First-principles data

DFT-PBE run on cubic BaTiO3 (Pm-3m) finished: theoretical smallest direct gap = 1.897 eV [measured: band gap 3.41 eV (thermal gap from high-temperature equilibrium conductivity (above 600 C), conductivity minimum vs PO2)]
DFT-HSE06 run on ordered Sc0.25Al0.75N (Pm-3m) finished: theoretical smallest direct gap = 3.428 eV
rev-vdW-DF2 run on PbBr2 (Cmce), +1% biaxial strain in the (001) plane, other dimensions held finished: theoretical smallest direct gap = 2.479 eV [measured: unstrained PbBr2 (Pnma): band gap 4.1 eV (8 K, two-photon excitation spectroscopy)]
DFT-r2SCAN run on beta-LaSc3B4O12 (R32) finished: theoretical smallest direct gap = 4.880 eV
LDA (VWN) run on zinc-blende AlAs (F-43m) finished: theoretical smallest direct gap = 1.761 eV [measured: smallest direct gap 3.02 eV (298 K, at zone centre)]
HSE06@PBE run on ordered Mg0.5Zn0.5O (Pmn2_1), +1.6% biaxial (001) strain at constant perpendicular cell length finished: theoretical smallest direct gap = 3.434 eV [measured: Mg0.5Zn0.5O (alloy, P63mc): band gap 4.5 eV (film)]
GW (G0W0 from PBEsol) run on MoSTe (R3m), (0001)-plane biaxial strain: +2.4% finished: theoretical smallest direct gap = 1.603 eV
RPBE run on Mg3PSb (P3m1), pressurized to 2 GPa finished: theoretical smallest direct gap = 0.923 eV
SCAN run on BeS (F-43m), in the BeSe lattice finished: theoretical smallest direct gap = 5.128 eV
HSE06@PBE run on 4H-ZnS (P6_3mc), +3% biaxial (0001) strain at constant perpendicular cell length finished: theoretical smallest direct gap = 2.996 eV [measured: unstrained ZnS (4H, P63mc): band gap 3.85 eV]
r2SCAN+D3(BJ) run on PbHgSeTe (R3m) finished: theoretical smallest direct gap = 0.998 eV
DFT-HSE06 run on zinc-blende GaN finished: theoretical smallest direct gap = 2.857 eV [measured: band gap 3.28 eV]